Benchmark for BaTi5O11 (P21/c)

### Static dielectric constant
| source | value | notes |
|---|---|---|
| HSE06 | 49.7 | calculated |
| PBE0 | 49.7 | calculated |
| revPBE+D3 | 55.9 | calculated |
| PBEsol | 51.4 | calculated |
| r2SCAN+D4 | 46.9 | calculated |
| HSEsol | 41 | calculated |
| r2SCAN | 49.3 | calculated |
| revPBE | 82.9 | calculated |
| LDA | 43.7 | calculated |
| RPBE | 75.6 | calculated |
| HSE06+D3 | 40 | calculated |
| PBE+D3 | 55.8 | calculated |
| PBE | 68 | calculated |
| r2SCANh | 46.4 | calculated |
| experiment | 41 | ceramic, at 10 GHz, hot pressed |
| experiment | 42 | ceramic, microwave frequency, sintered at 1120 C |

### Volume
| source | value | notes |
|---|---|---|
| PBE+D3 | 11.86 Å³/atom | calculated |
| BLYP | 12.62 Å³/atom | calculated |
| PBEsol | 11.69 Å³/atom | calculated |
| r2SCAN0 | 11.64 Å³/atom | calculated |
| r2SCANh | 11.77 Å³/atom | calculated |
| r2SCAN | 11.86 Å³/atom | calculated |
| RPBE | 12.62 Å³/atom | calculated |
| PBE | 12.17 Å³/atom | calculated |
| r2SCAN+D4 | 11.77 Å³/atom | calculated |
| HSE06 | 11.79 Å³/atom | calculated |
| LDA | 11.34 Å³/atom | calculated |
| PBE0 | 11.78 Å³/atom | calculated |
| r2SCAN+D3 | 11.73 Å³/atom | calculated |
| HSE06+D3 | 11.46 Å³/atom | calculated |
| experiment | 11.77 Å³/atom | diffraction |

### Density
| source | value | notes |
|---|---|---|
| r2SCAN+U | 4.53 g/cm³ | calculated |
| HSE06 | 4.58 g/cm³ | calculated |
| r2SCAN+rVV10 | 4.6 g/cm³ | calculated |
| r2SCANh | 4.59 g/cm³ | calculated |
| r2SCAN | 4.55 g/cm³ | calculated |
| experiment | 4.58 g/cm³ | monoclinic, X-ray density, X-ray diffraction |